A two-dimensional crystal of lead selenide (PbSe) (under an in-plane biaxial strain of +1.2%) was studied in PBE, where its EA equals 3.19 eV.

PbSnPSb (No. 160) was studied in LDA, where its cell volume per atom equals 31.3 Å³/atom.

Within rev-vdW-DF2, ordered Ge0.25Si0.75O2 (No. 65) is found to have a computed smallest valence-to-conduction band gap at the same k-point of 3.844 eV.

Within PET-OMat-S (machine-learned potential), the Fe-Pt-Pd-Ni compound Fe2Pt2PdNi3 (No. 25) (-1.5% strain applied along the [001] axis) is found to have a cell volume per atom of 12.9 Å³/atom.

YAlO3 (R32) (+1.2% uniaxial strain along [1-100]) was studied in r²SCAN, where its computed smallest valence-to-conduction band gap at the same k-point equals 4.852 eV.

Within PBE, the sodium copper fluoride Na2CuF4 (No. 14) (+3% strain applied along the [010] axis) (remark: doubtful) is found to have a hole effective mass m_h* harmonically averaged over directions of 8.734 m_e.

Within PBE, indium arsenide (InAs) (No. 59) is found to have a cell volume per atom of 23.5 Å³/atom. Experiment gives InAs (F-43m) a volume of 27.79 Å³/atom (diffraction).

Within AM05, cesium lithium chromate (CsLiCrO4) (No. 216) ((111) in-plane biaxial strain of +3%) (remark: without LO-TO splitting) is found to have an ω_max(Γ) of 953 cm^-1.

ordered In0.25Ga0.75N (No. 156) ((0001) biaxial strain, ε_∥ = +1%, ε_⊥ = 0) was studied in PBE, where its strain-induced change in total energy equals 2.886 meV/atom and its average of the two in-plane principal stresses (tension taken as positive) equals 3.526 GPa.

Within PBE, silicon carbide (SiC) (No. 8) is found to have a ΔE_f of 0.44 eV/atom. When SiC (cubic, beta, F-43m) is measured, the formation enthalpy is -65.3 kJ/mol (298.15 K).

La2FeTiS6 (Fm-3m) was studied in SevenNet-0 (machine-learned potential), where its ΔE_f equals -1.41 eV/atom.

Within PBEsol, the hafnium zirconium vanadium nitride HfZr4V2N7 (No. 8) ((001) in-plane biaxial strain of -2%) is found to have a maximum distance from Hf to its first-shell neighbors of 2.320 angstrom and an ε_⊥ (normal to the (001) plane) of 1.343 %.

In3AlP2As2 (Cm) (+1.5% biaxial strain in the (100) plane) was studied in HSE06@PBE, where its computed bandgap equals 1.19 eV.

Within MACE-MPA-0 (machine-learned potential), ordered SrHf0.5Ti0.5O3 (No. 38) is found to have a Hill-averaged shear modulus G_H of 78.69 GPa, a Hill Young's modulus E_H of 197.5 GPa, a Voigt-Reuss-Hill Poisson ratio ν_VRH of 0.255, an isotropic aggregate V_P of 6.236 km s⁻¹, a polycrystalline transverse sound velocity of 3.577 km s⁻¹ and a Debye temperature from elastic constants of 497.6 K.

ideal β-cristobalite GeO2 (Fd-3m) was studied in revPBE, where its computed smallest valence-to-conduction band gap at the same k-point equals 2.100 eV. Experimentally, GeO2 (rutile, P42/mnm) has a band gap of 4.68 eV (10 K, optical absorption).

Within rev-vdW-DF2, 2H-niobium disulfide (No. 194) (under 6 GPa) is found to have a min. optical phonon freq. at Γ (imag. as negative) of 27.25 cm^-1.

Within LAK, a two-dimensional crystal of SrBiSe2F is found to have an EA of 4.29 eV.

Within PBE0@PBE, a two-dimensional crystal of Mo4S3O5 (remark: doubtful) is found to have a valence band maximum below the vacuum level of 6.15 eV.

Within PBEsol, ordered Cd0.75Zn0.25S0.5Se0.5 (No. 35) is found to have a computed bandgap of 0.82 eV.

Within PBE, the cobalt nickel silicide Co2NiSi6 (No. 164) (sheared by +5.4% between the [1-100] and [11-20] axes) is found to have a near-Fermi-level density of states (DOS, window half-width ≈ 0.2 eV) of 0.241 states/eV per atom, a strain-induced change in total energy of 9.034 meV/atom and a shear stress component of 4.187 GPa.

Within r²SCAN, cubic strontium titanate (No. 221) ((001) biaxial strain, ε_∥ = +2%, ε_⊥ = 0) (remark: doubtful) is found to have a hole effective mass m_h* harmonically averaged over directions of 1.229 m_e.

Within r²SCAN, the Nb-Pt-Co compound Nb2Pt3Co3 (No. 115) is found to have a near-Fermi-level density of states (DOS, window half-width ≈ 0.2 eV) of 0.509 states/eV per atom, a spin polarization around the Fermi energy of -17.12 % and a highest spin magnetic moment among all atomic sites of 1.037 Bohr magnetons.

ordered Ta0.5Nb0.5C (No. 166) (uniaxial ε_[1-100] = -2.25%, ε_⊥ = 0) was studied in PBEsol, where its near-Fermi-level density of states (DOS, window half-width ≈ 0.2 eV) equals 0.327 states/eV per atom, its mean carrier speed at the Fermi energy equals 7.665 10⁵ m/s, its strain-induced change in total energy equals 11.34 meV/atom and its uniaxial normal stress (compression negative) equals -14.87 GPa.

Within r²SCAN, zinc-blende germanium carbide (+2.4% strain applied along the [111] axis) is found to have a cell volume per atom of 12.1 Å³/atom.

dhcp aluminum (No. 194) was studied in optB88-vdW, where its near-Fermi-level density of states (DOS, window half-width ≈ 0.2 eV) equals 0.432 states/eV per atom and its mean carrier speed at the Fermi energy equals 12.51 10⁵ m/s.

Within HSE06@PBE, Y2InGaO6 (P-6m2) (at 6 GPa) is found to have a computed bandgap of 4.09 eV.

Within GW (G0W0@PBE), β-tin selenide (No. 63) (remark: doubtful) is found to have a computed bandgap of 0.32 eV. As measured, SnSe (orthorhombic distorted rocksalt) has a band gap of 0.9 eV.

ordered Sn0.5Ge0.5 (No. 13) was studied in PET-MAD-S 1.6 (machine-learned potential), where its cell volume per atom equals 23.3 Å³/atom.

bcc gold was studied in r²SCAN, where its cell volume per atom equals 17.7 Å³/atom. Measurements on Au (Fm-3m) find a volume of 16.96 Å³/atom (diffraction).

Sc4C2Ge (No. 160) was studied in LDA, where its cell volume per atom equals 17.7 Å³/atom.

Within LDA, LiSrP (P-62m) is found to have a ΔE_f of -1.03 eV/atom.

Al2CS (P3m1) (-1.6% biaxial strain in the (11-20) plane) was studied in PBEsol+D3 (remark: doubtful: the k-points may have missed a band edge, or a crossing of bands), where its computed bandgap equals 1.39 eV.